| crystal | symmetry | system | measured | functional | remark | result |
|---|---|---|---|---|---|---|
| ordered Zr₀.₇₅Ti₀.₂₅N | R3̄m, rhombohedral | - | - | PBEsol | - | crystal density 7.01 g/cm^3; energy above the lowest-energy combination of other phases 37 meV per atom; density of states at the Fermi level 0.34 per eV per atom |
| (201̄) V₃Te₄ surface | C2/m, monoclinic | - | - | r2SCAN | - | surface energy σ 0.26 J m-2 |
| La | P63/mmc | no spin | La (Fm-3m): volume 37.03 Å³/atom (diffraction) | r2SCAN | - | V/N 37.1 A^3/atom |
| SrLaCu₄ | Immm, orthorhombic | - | - | r2SCAN | - | V/N 21.3 A^3/atom |
| (100) CuScS₂ surface | Pnma, orthorhombic | - | - | r2SCAN | - | ionization energy 5.94 eV |
| Mg4Pt2GaSi | P-6m2 | - | - | r2SCAN+rVV10 | - | K0 106 GPa |
| DyAlO₃ | Pnma, orthorhombic | - | - | r2SCAN+rVV10 | - | V/N 10.1 A^3/atom |
| CaWO4 | I41/a | - | - | r2SCAN+U, scaled to measurement | - | Mn²⁺ luminescence energy from r2SCAN+U 2.28 eV |
| CsBi4Se7 | C2/m | - | - | r2SCAN | - | crystal density 6.07 g/cm^3; energy above the lowest-energy combination of other phases 17 meV per atom; cohesive energy 2.87 eV per atom |
| Nd3Pd5Sn5 | C2/m | - | - | r2SCAN | - | V/N 21.8 A^3/atom |
| Cs3Sb2Br9 | P-3m1 | - | band gap 2.36 eV (trigonal) | HSE06 | - | calculated smallest direct band-gap energy Eg,dir 2.38 eV |
| Sm₂Rh₃Zn | R3̄m, rhombohedral | - | - | r2SCAN | - | modulus of rigidity (G) 43 GPa; modulus of elasticity in tension 118 GPa |
| Y₃Fe₂Ge₇ | Cmmm, orthorhombic | - | - | r2SCAN, harmonic | - | lowest Γ-point optical phonon frequency (r2SCAN, negative if imaginary) 47 cm^-1; highest optical phonon frequency at the Gamma point calculated with r2SCAN without LO/TO splitting 323 cm^-1; lowest r2SCAN phonon frequency at zone-boundary points q = G/2 (negative if imaginary) -54 cm^-1; largest-magnitude imaginary frequency in the r2SCAN phonon spectrum (shown as negative, 0 if none) -54 cm^-1; highest lattice vibrational frequency from the r2SCAN meta-GGA 326 cm^-1 |
| (100) SrIr₄B₄ surface | P4₂/n, tetragonal | - | - | RPBE | on (100), nearest to Ir | dissociative adsorption barrier of gas-phase H₂ (RPBE) 0.27 eV; RPBE energy of the H₂ dissociation transition state relative to the gas-phase molecule and clean surface 0.27 eV |
| Cu₈Hg₄TcSi₃Te₈Se₈ | C2, monoclinic | - | - | r2SCAN+rVV10 | - | maximum local magnetic moment 0.63 Bohr magnetons; net magnetization 0.00 T; ferromagnetic stabilization energy relative to the lowest competing magnetic order -4 meV per magnetic atom |
| Bi₂MgMnO₆ | R3, rhombohedral | - | - | r2SCAN | - | ΔEf -1.86 eV per atom |